crystal & space group & system & experiment & theory & remark & result \\
\hline
sodium gallate(10-14) surface & #166 & - & - & r2SCAN+rVV10 & - & γ$_{surf}$ 0.90 J m-2 \\
Pd$_{4}$B & #15 & - & - & DFT (r2SCAN) & - & bulk modulus 170 GPa \\
SrAl$_{2}$Sb$_{2}$O$_{7}$ & #155 & - & - & hybrid DFT (HSE06) & - & calculated band gap 4.37 eV \\
CoMnO4 & Pmc21 & - & - & r2SCAN+U+rVV10 & - & modulus of elasticity in shear 47 GPa; Young's modulus (Y) 117 GPa \\
Pt$_{5}$TlAs & #123 & - & - & DFT (r2SCAN) & - & formation energy -0.18 eV atom⁻¹ \\
Zr$_{6}$PtGa(111) surface & #200 & - & - & DFT (r2SCAN) & - & adsorption energy of the undissociated H$_{2}$S molecule with the r²SCAN meta-GGA -1.01 eV \\
Nb$_{4}$GaGeC$_{2}$(0001) surface & #187 & - & - & DFT (r2SCAN) & - & γ$_{surf}$ 1.99 J m-2 \\
Ni3Cu4Zn & C2/m & (101) surface & - & DFT (r2SCAN) & - & E$_{vac}$ − E$_{F}$ 4.94 eV \\
α-copper indium diselenide & - & - & - & r2SCAN+rVV10 & - & net magnetic moment μ 0.00 μB per atom \\
orthorhombic gadolinium scandate & - & - & GdScO3 (Pnma): refractive index = 2.17 (film, ellipsometry at 400 nm) & HSE06, on the structure from r2SCAN, of the electrons alone, at long wavelengths & - & Δn 0.049; n 2.051 \\
Mn5Ga6 & C2/m & (100) surface & - & RPBE & - & ΔE_H (RPBE) -0.19 eV; RPBE-calculated adsorption energy E$_{ads}$ for OH -0.08 eV; DFT-RPBE adsorption energy of atomic hydrogen minus that of OH -0.11 eV \\
LiMnSiO4 & Cmcm & - & - & DFT (r2SCAN) & - & net magnetic moment μ 0.00 μB per atom \\
BaMg$_{11}$Ag & #12 & - & - & DFT (r2SCAN) & - & bulk modulus 37 GPa \\
Ag4In3 & I4/mmm & no spin & - & DFT (r2SCAN) & - & density 9.19 g/cm3; cohesive energy 2.68 eV atom⁻¹; density of states at the Fermi level 0.30 per eV per atom \\
ZrCu$_{7}$Al$_{5}$ & #44 & - & - & DFT (r2SCAN) & - & density 6.33 g/cm3; formation energy with respect to competing phases 9 meV atom⁻¹; cohesive energy 4.24 eV atom⁻¹; density of states at the Fermi level 0.26 per eV per atom \\
Ca$_{2}$Bi$_{2}$Se$_{5}$ & #164 & neutral selenium vacancy & - & DFT (r2SCAN) & - & ΔM$_{tot}$ per vacancy 0.00 Bohr magnetons \\
Er$_{2}$SnTe & #141 & - & - & r2SCAN+rVV10 & - & energy cost of the most favourable interchange of two atoms of different species 0.30 eV \\
Sr$_{2}$ErBiO$_{6}$ & #14 & - & - & hybrid DFT (HSE06) & 4f levels left out & calculated band gap 3.97 eV \\
Pu$_{2}$In$_{3}$Bi$_{3}$ & #47 & - & - & DFT (r2SCAN) & - & largest atom-resolved magnetic moment 5.34 Bohr magnetons; μ_0M_s 0.00 T; absolute value of the spin polarization at E$_{F}$ 0.00 %; ferromagnetic stabilization energy relative to the lowest competing magnetic order -69 meV per magnetic atom \\
ZnMnO$_{3}$ & #161 & - & - & DFT (r2SCAN) & - & cell volume per atom 9.4 A^3/atom \\
Ta$_{5}$Au(131) surface & #65 & - & - & DFT (r2SCAN) & - & E$_{vac}$ − E$_{F}$ 4.61 eV \\
Mn9Co4Ga11 & C2/m & - & - & DFT (r2SCAN) & - & modulus of elasticity in shear 48 GPa; Young's modulus (Y) 126 GPa \\
Ba3MoO6 & P21/c & (11-3) surface & - & DFT (r2SCAN) & - & γ$_{surf}$ 0.62 J m-2 \\
VSeS & #160 & - & - & r2SCAN+rVV10 & - & density 4.73 g/cm3; formation energy with respect to competing phases 36 meV atom⁻¹; cohesive energy 4.52 eV atom⁻¹ \\